DFT results

We ran HSE06 on InBiNa2Se4 (space group P2/m, no. 10) and found that its computed minimum direct band gap is 1.974 eV and its harmonic mean of the directional hole effective masses is 0.675 m_0.

When CsNa2F3 (space group Immm) is calculated with PBEsol, the static dielectric constant is 7.3.

We ran SCAN+rVV10 on BiMg2SrSb (space group Cmcm, no. 63) (remark: doubtful: the gap is so narrow that the bands may be inverted) and found that its electron effective mass m* is 0.31 m_0.

We ran HSE06 on ZrHf2Ba3O9 (space group P-3m1, no. 164) and found that its computed band gap is 5.01 eV.

We ran PBEsol on GaLaOSe2 (space group Pca21, no. 29) and found that its ΔHf is -1.86 eV per atom.

Measurements on Ta3S2 (Aem2) find a volume of 18.05 Å³/atom (diffraction). We ran r²SCAN+D3(BJ) on Ta3S2 (space group I4/mmm, no. 139) (remark: doubtful: two programs disagree under rVV10) and found that its volume is 17.0 A^3/atom.

We ran r²SCAN+SOC on Sn3Nb4Sc4Ge (space group I4mm, no. 107) and found that its mean density of states in a window of roughly ±0.4 eV centred on EF is 0.751 states/eV per atom.

We ran PBEsol on VTaGe (space group Fmmm, no. 69) (remark: without LO-TO splitting) and found that its highest-frequency Γ mode without LO–TO splitting is 322 1/cm.